Formula  Space group  System  Functional  Remark  Volume [Å³ per atom]  measured
cubic TiCaO<sub>3</sub>  -  -  DFT (LDA)  -  11.1  TiCaO3 (Pnma): volume = 11.17 Å³/atom (298 K, diffraction)
Au<sub>2</sub>Sc<sub>3</sub>CsTe<sub>6</sub>  C2/m  uniaxially strained by +0.75% along [010]  DFT (LDA)  -  28.9  -
Na<sub>4</sub>BN<sub>2</sub>Cl  P4/mmm  -  DFT-PBEsol  doubtful  25.9  -
tetragonal WSi<sub>2</sub>  I4/mmm  -1.5% isotropic strain within the (100) plane  DFT-PBEsol  -  13.1  unstrained WSi2 (I4/mmm): volume = 13.48 Å³/atom (diffraction)
AlGa<sub>2</sub>N<sub>3</sub>  P3m1  +3% isotropic strain within the (0001) plane  DFT-PBEsol  -  11.6  -
BiLi<sub>3</sub>  P6<sub>3</sub>/mmc  -  PET-OMat-S (machine-learned potential)  -  21.2  -
MgB<sub>2</sub>Ge<sub>2</sub>  Pnnm  -  MACE-MPA-0 (machine-learned potential)  -  14.8  -
HFeO<sub>2</sub>  Cmcm  unrelaxed symmetry: Cmcm  DFT-PBE  -  8.8  volume = 9.26 Å³/atom (diffraction)
FeInO<sub>3</sub>  R32  uniaxially strained by -1.5% along [0001]  SevenNet-0 (machine-learned potential)  -  11.9  unstrained FeInO3 (P63/mmc): volume = 11.67 Å³/atom (296 K, diffraction)
cubic perovskite TiSrO<sub>3</sub>  -  uniaxially strained by +1.6% along [110]  r²SCAN+rVV10  -  12.0  unstrained TiSrO3 (Pm-3m): volume = 11.91 Å³/atom (diffraction)
ordered Pd<sub>2</sub>Ge<sub>0.5</sub>Si<sub>0.5</sub>  Pmmn  at 2 gigapascals  MACE-MPA-0 (machine-learned potential)  -  14.7  -
TaNb<sub>2</sub>VC<sub>4</sub>  R3m  uniaxially strained by +0.5% along [0001]  DFT-PBE  -  10.7  -
Hg<sub>3</sub>Mg<sub>2</sub>S<sub>4</sub>Se  R3m  -  optB86b-vdW  -  25.5  -
4H-SiC  P6<sub>3</sub>mc  +1.5% isotropic strain within the (0001) plane  Vashishta (force field)  -  10.5  unstrained SiC (24-layer polytype, R3m): volume = 10.37 Å³/atom (diffraction)
In  Im-3m  -  DFT-PBEsol  -  26.0  In (I4/mmm): volume = 25.49 Å³/atom (diffraction)
AuPt  Pm-3m  -  EAM (force field)  -  17.1  -